Computed values

| Compound | Symmetry | System | Functional | Remark | Result | observed |
|---|---|---|---|---|---|---|
| CoCO3 | R-3c | - | PBE0 | - | calculated smallest direct gap 5.54 eV | - |
| frohbergite (FeTe2) | - | - | BLYP | - | average volume per atom 23 Å³/atom | volume = 21.44 Å³/atom (diffraction) |
| Tl4Ta2S11 | P-1 | - | r²SCAN | - | calculated smallest direct gap 1.75 eV | - |
| Pd2In3 | P-3m1 | - | r²SCAN | - | average volume per atom 20 Å³/atom | - |
| 2H-MoSe2 | P63/mmc | - | BEEF-vdW | - | isotropic modulus of rigidity 20.3 GPa; effective isotropic Young modulus Y 49.4 GPa; isotropic Poisson ratio ν 0.214; stiffness matrix element C11 152 GPa; stiffness matrix element C12 35.3 GPa; stiffness matrix element C13 3.1 GPa | C11 = 191 GPa (single crystal, micro-Brillouin light scattering), C12 = 49 GPa (single crystal, micro-Brillouin light scattering) |
| MnPd | Pm-3m | - | PET-OMATPES (a learned potential that was trained on r2SCAN), at its own relaxed structure and not DFT's | in space group P4/mmm | average volume per atom 15 Å³/atom | volume = 15.63 Å³/atom (diffraction) |
| zinc-blende InSb | - | - | r2SCAN, corrected for spin-orbit coupling | - | ΔHf -0.3 eV per atom | formation enthalpy = -30.5 kJ/mol |
| chalcopyrite ZnSiP2 | I-42d | - | PET-OMat, Reuss's bound at 300 K, on a structure that the potential relaxed and DFT didn't | - | bulk modulus 81 GPa | bulk modulus = 97.5 GPa (powder) |
| NaCaB5O6(OH)6·5H2O | P-1 | - | revPBE | - | bulk modulus 19 GPa | - |
| rock-salt KCl | Fm-3m | - | SCAN | - | calculated E_gap 5.9 eV | band gap = 8.4 eV (direct) |
| HoN | Fm-3m | single point on the r2SCAN geometry | DD-RSH-CAM | 4f levels left out | calculated smallest direct gap 1.28 eV | HoN (Fm-3m): smallest direct gap = 1.48 eV (film, optical spectroscopy) |
| cubic perovskite TlMnCl3 | Pm-3m | - | HSE | - | calculated E_gap 5.0 eV | - |
| CaIrO3 | Cmcm | - | optB88-vdW | - | ΔHf -2.0 eV per atom | - |
| TmAu2 | I4/mmm | - | BLYP | - | unit cell dimension a 3.795 Å; c-axis lattice parameter 9.109 Å | a = 3.644, c = 8.896 Å (diffraction) |
| ZnB12O14(OH)10 | P21/c | - | HSE06+D3 | - | calculated E_gap 7.9 eV | - |
| LiAlSi2O6 | C2/c | - | r²SCAN | - | unit cell dimension a 9.487 Å; lattice constant b 8.386 Å; c-axis lattice parameter 5.219 Å; angle between the a and c axes 110.35 ° | a = 5.22, b = 8.395, c = 9.099 Å (monoclinic pyroxene (alpha-spodumene), single crystal, 294 K, I2/a setting, single-crystal X-ray diffraction, on the paper's own axes) |
| NaBO2 | R-3c | - | rev-vdW-DF2 | - | calculated E_gap 4.2 eV | - |
| KNb3O8 | Cmcm | - | vdW-DF-cx | - | unit cell dimension a 3.806 Å; lattice constant b 21.339 Å; c-axis lattice parameter 8.944 Å | a = 3.799, b = 21.16, c = 8.903 Å (diffraction, on the paper's own axes) |
| C15 YAl2 | - | - | r2SCAN+rVV10 | - | unit cell dimension a 7.839 Å | a = 7.86 Å (MgCu2 type (C15)) |
| spinel MnCr2S4 | - | - | BLYP | - | net magnetization 0.1 μ_B/atom | saturation moment per atom = 0.186 μB (spinel, low temperature, canted Mn sublattice) |
| zircon-type YbVO4 | - | - | GGA-PBEsol | - | unit cell dimension a 7.047 Å; c-axis lattice parameter 6.200 Å | a = 7.043, c = 6.247 Å |
| TmNi2B2C | I4/mmm | - | B3LYP | - | ΔHf -0.5 eV per atom | - |
| CdMoTeO6 | P-42_1m | - | rev-vdW-DF2 | - | ΔHf -1.6 eV per atom | - |
| CoB | Pnma | - | revPBE | - | unit cell dimension a 5.192 Å; lattice constant b 3.074 Å; c-axis lattice parameter 3.933 Å | a = 5.247, b = 3.045, c = 3.954 Å (Guinier powder XRD, on the paper's own axes) |